DD-RSH-CAM gives carbon dioxide [No. 62] a theoretical minimum direct band gap of 12.55 eV.
B1WC gives C7H6FN3O4S2 [No. 1] ((001) in-plane biaxial strain of +2.4%, no out-of-plane cell relaxation) a theoretical minimum direct band gap of 4.769 eV.
MS-B86bl predicts that ordered In0.25Al0.75Sb0.75As0.25 [No. 156] has an atomic volume of 29.6 A^3/atom.
PBEsol+D3(BJ) gives Ga2AlBP3Sb [No. 156] (biaxially strained by +1.5% in the (0001) plane) a N(E) within ~0.2 eV of EF of 0.133 states/eV per atom.
GGA-PBEsol gives Fr2NiH4 [No. 139] a bulk modulus K of 13 GPa.
r2SCAN meta-GGA gives Mg2RuCu [No. 123] (biaxially strained by +2% in the (110) plane) a lattice parameter a of 4.174 Å, a c of 3.491 Å, a ρ_calc of 5.825 g/cm³, a mean nearest-neighbor separation of 2.721 Å, a shortest bond length from Ru to its first coordination sphere of 2.721 Å and a first-shell Ru bond distance (max.) of 3.003 Å.
rev-vdW-DF2 gives elemental nitrogen [No. 2] (pressure: 1 GPa) a theoretical band gap Eg of 6.28 eV. Experiment gives N2 (Pa-3) an optical gap of 8.5 eV (film, 6 K, VUV absorption).
r2SCAN meta-GGA gives Pb4Zr3O10 [No. 139] a ρ_calc of 8.251 g/cm³, a mean nearest-neighbor separation of 2.214 Å, a lattice parameter a of 4.159 Å, a c of 29.38 Å and a mean first-shell distance at the Pb site of 2.886 Å.
GGA-PBEsol predicts that Rb2Ga2As2O [No. 12] has a bulk modulus K of 32 GPa.
DFT-LDA gives Ca2PN3 [Cmce] (remark: doubtful: it includes the strain energy of another functional's geometry) a heat of formation of -1.46 eV/atom.
HSE06 hybrid DFT gives ordered CaS0.25Se0.75 [No. 65] an atomic volume of 25.5 A^3/atom.
GGA-PBEsol predicts that Sc3RhCo2 [I4/mmm] (at 1.5 GPa) has a N(E) within ~0.4 eV of EF of 0.479 states/eV per atom, a spin polarization near the Fermi level of 4.51 % and a highest spin magnetic moment among all atomic sites of 0.298 Bohr magnetons.
SevenNet-0 (machine-learned potential) gives CdCr2TiO6 [No. 146] a bulk modulus K of 162 GPa.
r2SCAN meta-GGA predicts that ordered Hf0.5Zr0.25Ti0.25N [No. 12] (uniaxially strained by -1% along [100]) has a lattice parameter a of 10.38 Å, a b of 3.181 Å, a c of 5.500 Å, a ρ_calc of 10.24 g/cm³, a mean nearest-neighbor separation of 2.202 Å and a shortest bond length from Zr to its first coordination sphere of 2.266 Å.
HLE17 predicts that BiSb3S2Se2Te2 [No. 8] has a theoretical minimum direct band gap of 0.341 eV.
DFT-LDA predicts that VBr2Cl [No. 40] (same cell size and shape as TiBr2Cl) has a N(E) within ~0.2 eV of EF of 0.924 states/eV per atom, a spin polarization near the Fermi level of 83.56 % and a highest spin magnetic moment among all atomic sites of 1.488 Bohr magnetons.